DFT results

HSE06+BSE gives a sheet of ZrSe2 [R-3m] (1 layer) a binding energy of the lowest direct exciton of 0.464 eV and an energy of the lowest bright exciton of 1.363 eV.

G0W0+BSE gives a nanosheet of monoclinic Mo2STe3 [C2/m] (thickness 1 layer) a binding energy of the lowest direct exciton of 0.456 eV and an energy of the lowest bright exciton of 1.416 eV.

HSE06+BSE predicts that monoclinic LiAuS2 (100) [C2/m] (thickness t = 6.7 Å) has a binding energy of the lowest direct exciton of 0.850 eV and an energy of the lowest bright exciton of 1.796 eV.

G0W0+BSE gives CsIO3 [Pmn21] a binding energy of the lowest direct exciton of 0.837 eV, an energy of the lowest bright exciton of 4.604 eV and a refractive index at 589 nm with excitons of 1.836.

HSE06+BSE gives the (11-20) surface of MgPbS2 [R-3m] (3.9 Å film) a binding energy of the lowest direct exciton of 1.399 eV and an energy of the lowest bright exciton of 2.330 eV.

HSE06+BSE predicts that monoclinic InCl3 [C2/m] has a binding energy of the lowest direct exciton of 1.310 eV, an energy of the lowest bright exciton of 3.908 eV and a refractive index at 589 nm with excitons of 1.921.

In the lab, KNbO3 (Amm2) shows a refractive index of 2.33 (at 633 nm). HSE06+BSE predicts that rhombohedral KNbO3 [R-3] has a binding energy of the lowest direct exciton of 1.303 eV, an energy of the lowest bright exciton of 4.481 eV and a refractive index at 589 nm with excitons of 2.078.

HSE06+BSE predicts that a sheet of PtTeSe4 [C2/m] (1 layer) has a binding energy of the lowest direct exciton of 0.433 eV.

HSE06+BSE predicts that hexagonal ScSH (11-20) [P-6m2] (thickness t = 5.2 Å) has a binding energy of the lowest direct exciton of 0.720 eV.

When Na2H4BO4Cl (P4/nmm) is measured, the refractive index is 1.519 (at 589 nm, in the basal plane). G0W0+BSE gives Na2H4BO4Cl [P4/nmm] a binding energy of the lowest direct exciton of 1.231 eV and a refractive index at 589 nm with excitons of 1.550.

HSE06+BSE gives a sheet of Sr2SeBr2 [R-3m] (1 layer) a binding energy of the lowest direct exciton of 1.191 eV and an energy of the lowest bright exciton of 3.575 eV.

As measured, Lu2Si2O7 (C2/m) has a refractive index of 1.74 (Ce-doped). HSE06+BSE gives β-Lu2Si2O7 (remark: doubtful) a binding energy of the lowest direct exciton of 1.003 eV, an energy of the lowest bright exciton of 5.520 eV and a refractive index at 589 nm with excitons of 1.844.

HSE06+BSE predicts that orthorhombic Al2PAs (100) [Pca21] (thickness t = 3.4 Å) has a binding energy of the lowest direct exciton of 1.062 eV and an energy of the lowest bright exciton of 2.135 eV.

HSE06+BSE gives trigonal CaSn2Te3 (10-10) [P-3m1] (thickness t = 3.9 Å) a binding energy of the lowest direct exciton of 0.558 eV.

HSE06+BSE gives a sheet of TeAsCl [P63mc] (1 layer) a binding energy of the lowest direct exciton of 0.514 eV and an energy of the lowest bright exciton of 2.240 eV.

G0W0+BSE gives InP (110) (thickness t = 6.2 Å) a binding energy of the lowest direct exciton of 0.669 eV.